First-principles data

Cs3CuS2 (R-3c, No. 167); hybrid DFT (HSE06); calculated Eg (direct) 3.04 eV; calculated band gap in the presence of spin-orbit coupling 3.03 eV
GePN3 (P2_1, No. 4); hybrid DFT (HSE06); calculated Eg (direct) 5.52 eV
monoclinic HfO2 (P2_1/c, No. 14); hybrid DFT (HSE06); calculated Eg (direct) 5.79 eV; calculated band gap in the presence of spin-orbit coupling 5.72 eV; mass density 10.08 g/cm³; ΔE vs. competing phases -378 meV per atom; vs experiment: smallest direct gap 5.61 eV (monoclinic, powder, 300 K, diffuse reflectance), band gap 5.7 eV (monoclinic), density 10.108 g/cm³ (monoclinic, baddeleyite type, 298 K, X-ray density)
La2TiN3 (Immm, No. 71); DFT (r2SCAN); calculated Eg (direct) 0.53 eV